First-principles data

Compound; Space group; Theory; Result; measured
LuAlSi; Cmcm; DFT-r2SCAN; "ε2^inter(0.5 eV) 18; ε2^inter(0.75 eV) 19; ε2^inter(1 eV) 29; ε2^inter(1.25 eV) 27; ε2^inter(1.5 eV) 25; ε2^inter(2 eV) 25"; -
LaAg2In2; I4/mmm; DFT-r2SCAN; "La 5d contribution to N(EF) in states per eV per La atom 1.02; La 4f contribution to N(EF) in states per eV per La atom 0.11; Ag 4d contribution to N(EF) in states per eV per Ag atom 0.063; In 5s contribution to N(EF) in states per eV per In atom 0.044; In 5p contribution to N(EF) in states per eV per In atom 0.49"; -
CrVO4-type VPO4; Cmcm; DFT-HSE06; calculated Eg^dir 3.21 eV; -
InZr3F15; R-3c; DFT-r2SCAN; bulk modulus B 100 GPa; -
NASICON-type PbTi4(PO4)6; -; DFT-r2SCAN; "principal component of the electric field gradient at the lead site -25.1 ×10²¹ V/m²; ηQ(Pb) 0.00; principal component of the electric field gradient at the phosphorus site 0.96 ×10²¹ V/m²; ηQ(P) 0.33"; -
K2CeErSe4; P2/m; r2SCAN+rVV10; "effective electron mass at 16° to the a* axis 1.6 m_e; me* along b 1.6 m_e; electron effective mass along a direction 16° from [001] 2.1 m_e"; -
Ti6O; P-31c; DFT-r2SCAN; density of electronic states at εF 0.53 per eV per atom; -
La4AgTe3; P2/c; r2SCAN+rVV10; atomic volume 33.1 Å^3/atom; -
La6Y5Mg; Immm; DFT-r2SCAN; net magnetization 0.00 μ_B/atom; -
TlPuS2; R-3m; r2SCAN+rVV10; net magnetization 0.00 μ_B/atom; -
Rb2SnF6; P-3m1; DFT-HSE06; calculated energy gap 7.93 eV; -
TiGa3; Pm-3m; DFT-r2SCAN; atomic volume 15.4 Å^3/atom; TiGa3 (I4/mmm): volume = 15.75 Å³/atom (diffraction)
Ca2Ag3ZnSn4; P-4m2; DFT-r2SCAN; "lightness in the CIE L*a*b* color space 76; a* 1; CIELAB yellow-blue coordinate b* -5; CIELAB chroma 5"; -
CrAu5; Amm2; DFT-r2SCAN; "mean Cr Bader volume 11.8 Å³; mean Au Bader volume 18.3 Å³"; -
Y3Sn7; Cmmm; DFT-r2SCAN; "reflectivity for light of wavelength 450 nm 63 %; reflectivity for light of wavelength 550 nm 62 %; reflectivity for light of wavelength 633 nm 65 %; reflectivity for light of wavelength 650 nm 65 %"; -
Cs2KLuAs2; Ibam; r2SCAN+rVV10; "absolute value of the nuclear quadrupole coupling constant of potassium 5.05 MHz; highest ν_NQR(K) 2.56 MHz; principal component of the electric field gradient at the lutetium site -13.3 ×10²¹ V/m²; ηQ(Lu) 0.11; absolute value of the nuclear quadrupole coupling constant of lutetium 1118 MHz; highest ν_NQR(Lu) 239 MHz"; -
Ni2Rh2Ir; R-3m; DFT-r2SCAN; "nearest-neighbour spacing d(Ni–Ni) 2.45 angstrom; nearest-neighbour Ni–Rh distance 2.58 angstrom; nearest-neighbour spacing d(Ir–Ir) 2.65 angstrom"; -
FePdCl5; C2/c; r2SCAN+U+rVV10; "hole effective mass along the b axis 3.5 m_e; hole effective mass at 7° from [101] 5.0 m_e; hole effective mass at 10° from [10−1] 11 m_e"; -
Ca2NiN2; I4/mmm; GW (G0W0@r2SCAN); "calculated Eg^dir 2.15 eV; bandgap calculated with spin–orbit coupling (SOC) 1.83 eV; Z(VBM) 0.68; quasiparticle residue at the bottom of the conduction band 0.67"; -
CaNiRhP2; I4/mmm; DFT-r2SCAN; "Re(ε) at 633 nm -5.6; imaginary relative permittivity (2nk) at 633 nm 19"; -
CaRuIn5; P4/mmm; DFT-r2SCAN; "lightness in the CIE L*a*b* color space 83; a* -3; CIELAB yellow-blue coordinate b* 0.00; CIELAB chroma 3"; -
ordered BaTe0.75Se0.25; Cmmm; r2SCAN+rVV10; "hull distance 15 meV/atom; cohesive energy Ec 4.56 eV/atom; mass per unit volume 5.07 g/cc; ΔEf with SOC -2.164 eV/atom"; -
Hf2Co2In; Immm; DFT-r2SCAN; "Re(ε) at 633 nm 0.24; imaginary relative permittivity (2nk) at 633 nm 20"; -
TlSrPS4; Pnma; r2SCAN+rVV10 shifted to the HSE06 gap; "refractive index na at 589 nm 2.35; refractive index along the b axis at 589 nm 2.42; n (E ∥ c, λ = 589 nm) 2.46"; -
Ti3CoAl3Si2; P-62m; DFT-r2SCAN; formation energy per atom -0.56 eV/atom; -
Q-phase sodium metaniobate; -; DFT-r2SCAN; "mean Na Bader volume 8.1 Å³; mean Nb Bader volume 9.0 Å³; mean O Bader volume 14.1 Å³"; -
Na2PdBr5; Cmcm; r2SCAN+rVV10; "principal component of the electric field gradient at the sodium site 0.74 ×10²¹ V/m²; ηQ(Na) 0.04; absolute value of the nuclear quadrupole coupling constant of sodium 1.87 MHz; highest ν_NQR(Na) 0.937 MHz"; -
ScZrSn2; P2/c; DFT-r2SCAN; "electron occupation of the 5p subshell per tin atom 3.0; centre of gravity of the occupied Sn 5p states with respect to the Fermi energy -2.84 eV"; -
CaCo2O4; Pnma; r2SCAN+U; "hole effective mass along the b axis 4.2 m_e; c-axis hole effective mass 6.0 m_e; effective mass of holes in the a direction 8.6 m_e"; -
Ca2AgSbS4; Fmm2; r2SCAN + SOC; "magnitude of the valence-band spin splitting 16 meV; spin-splitting parameter α of the valence band 0.51 eV Å; magnitude of the conduction-band spin splitting 200 meV; spin-splitting strength α in the conduction band 2.3 eV Å"; -
K5Pr4Si4O16F; I-4; r2SCAN shifted to the HSE06 gap; "RI at 589 nm (polarization ⊥ c) 1.76; n (E ∥ c, λ = 589 nm) 1.74"; -
Zr3Ta3N; Fd-3m; DFT-r2SCAN; "principal component of the electric field gradient at the zirconium site 5.48 ×10²¹ V/m²; ηQ(Zr) 0.99; absolute value of the nuclear quadrupole coupling constant of zirconium 23.3 MHz; highest ν_NQR(Zr) 6.18 MHz; principal component of the electric field gradient at the nitrogen site 0.63 ×10²¹ V/m²; ηQ(N) 0.00"; -